{"formula": "SmPtSn", "sg": "P-62m", "xc": "r2SCAN", "average Bader volume of Sm [Å³]": 18.2, "average Bader volume of Pt [Å³]": 26.4, "average Bader volume of Sn [Å³]": 22.6}
{"formula": "CrPd6Te", "sg": "P4/mmm", "xc": "r2SCAN", "bulk modulus B [GPa]": 156}
{"formula": "Eu3Bi4S9", "sg": "Pnma", "case": "151Eu Mössbauer spectrum", "xc": "r2SCAN+rVV10", "mean isomer shift δ with respect to EuF3 [mm/s]": -11.7}
{"formula": "LaSc2Pt4Al", "sg": "R-3m", "xc": "r2SCAN", "average Bader charge of La [e]": 1.61, "average Bader charge of Sc [e]": 1.64, "average Bader charge of Pt [e]": -1.72, "average Bader charge of Al [e]": 1.99}
{"formula": "Ni5ZnS", "sg": "P4/mmm", "xc": "r2SCAN", "Ni 3d partial density of states at the Fermi level per eV per Ni atom": 0.29, "Zn 3d partial density of states at the Fermi level per eV per Zn atom": 0.002, "S 3p partial density of states at the Fermi level per eV per S atom": 0.17}
{"formula": "Zr6RhGa2", "sg": "P-62m", "xc": "r2SCAN", "Zr 4d partial density of states at the Fermi level per eV per Zr atom": 1.25, "Rh 4d partial density of states at the Fermi level per eV per Rh atom": 0.37, "Ga 4s partial density of states at the Fermi level per eV per Ga atom": 0.021, "Ga 4p partial density of states at the Fermi level per eV per Ga atom": 0.34}
{"formula": "Nb2Ni3Se8", "sg": "Pbam", "xc": "r2SCAN", "electron mass parallel to the a-axis [m_0]": 0.36, "electron mass parallel to the b-axis [m_0]": 0.78, "electron mass parallel to the c-axis [m_0]": 0.98}
{"formula": "Ba2In2Bi2P", "sg": "C2/m", "xc": "r2SCAN+rVV10", "average Bader volume of Ba [Å³]": 29.4, "average Bader volume of In [Å³]": 27.2, "average Bader volume of Bi [Å³]": 41.9, "average Bader volume of P [Å³]": 31.7}
{"formula": "Rb3MnCl5", "sg": "I4/mcm", "xc": "HSE06", "calculated E_gap [eV]": 5.7}
{"formula": "Tl4InSbCl12", "sg": "P4/mmm", "case": "Sb-121 Moessbauer spectrometry", "xc": "r2SCAN+rVV10", "δ(Sb) relative to InSb [mm/s]": 4.57, "signed quadrupole coupling constant (QCC) of Sb [mm/s]": -0.67, "electric field gradient Vzz at Sb [×10²¹ V/m²]": 1.53, "asymmetry parameter η of the Sb EFG tensor": 0.00}
{"formula": "RaCuScS3", "sg": "Cmcm", "xc": "r2SCAN shifted to the HSE06 gap", "long-wavelength refractive index": 2.53, "electronic dielectric constant": 6.38, "refractive index at 589 nm": 2.75, "optical anisotropy Δn in the long-wavelength limit": 0.152, "refractive-index anisotropy at 589 nm": 0.210, "direct optical absorption onset E_onset at 1 μm⁻¹ [eV]": 2.45}
{"formula": "AgGa", "sg": "P-6m2", "xc": "r2SCAN", "volume [Å³/atom]": 17, "experiment": "AgGa (Pm-3m): volume = 15.94 Å³/atom (diffraction)"}